DFT results

crystal  space group  case  functional  remark  result  expt.
GeSiN2O  Cm  +3% biaxial strain in the (001) plane, other dimensions held  GGA-PBE  -  theoretical smallest direct gap 2.889 eV  -
tetragonal Li6 S8 Si1 W1  P-42m  -  GGA-PBE  -  mean atomic volume 27 Å³ per atom  -
In4Sb3I3  P2/m  -1.5% biaxial strain in the (001) plane  r2SCAN meta-GGA  -  electronic DOS g(EF) 0.283 states/eV per atom  -
zinc-blende GaSb  F-43m  -  GGA-PBEsol  without LO-TO splitting  highest Γ-point phonon frequency 223 cm^-1  highest zone-centre phonon 226 cm⁻¹ (by Raman scattering, on a bulk sample)
monoclinic Ge1 Hf5 N8  Pm  -  GGA-PBE  doubtful  mh* (harmonic average over directions) 1.770 m_0  -
trigonal Au1 In2 Sb3  P-3m1  -  SevenNet-l3i5 (machine-learned potential)  -  mean atomic volume 28 Å³ per atom  -
δ-WN  P-6m2  +3.6% uniaxial strain along [1-100]  PET-MAD-S 1.6 (machine-learned potential)  -  mean atomic volume 10 Å³ per atom  unstrained WN (P-6m2): volume 10.23 Å³/atom (diffraction)
tetragonal Ge2 Si1  I4/mmm  -  WC  -  electronic density of states near the Fermi level (within about 0.2 eV) 0.431 states/eV per atom; avg. Fermi velocity vF 11.92 10⁵ m/s  -
monoclinic Li1 O6 Ti1 V2  Cm  -0.8% (100) biaxial strain  GGA-PBEsol  -  mean atomic volume 10 Å³ per atom  -
AgBiSCl2  Cmcm  -  PBE+D3(BJ)  -  theoretical smallest direct gap 1.114 eV  -
rhombohedral Mo2 O11 V2  R-3m  -0.5% uniaxial deformation along [0001]  PBE+D3(BJ)  -  energy relative to the unstrained structure 0.044 meV per atom; uniaxial stress σ (positive in tension) -0.206 GPa  -
cubic I1 Na3 S1  Pm-3m  -  r2SCAN+D4  -  E_form -1.4 eV per atom  -
hexagonal B1 Si2 Ti6  P-62m  +1.6% (0001) biaxial strain  GGA-PBEsol  -  lattice constant a 6.835 Å; unit cell dimension c 3.237 Å; ρ_calc 4.492 g/cm^3; mean nearest-neighbour (NN) spacing 2.491 Å; shortest center-to-vertex distance in the B coordination polyhedron 2.300 Å; longest B–X distance (X = first-shell neighbor) 2.300 Å  unstrained B1 Si2 Ti6 (P-62m): a = 6.801, c = 3.338 Å (diffraction)
Br2 Lu1 N2 Nb1  -  2D sheet  HSE06 hybrid DFT  doubtful  ionisation energy 7.5 eV  -
cubic Pb1 S3 Ti1  Pm-3m  pressurized to 3 GPa  r2SCAN+rVV10  -  electronic density of states near the Fermi level (within about 0.2 eV) 0.223 states/eV per atom  -
YSc2Ga2N5  R-3m  -  GGA-PBEsol  -  conduction-band effective mass 0.40 m_0  -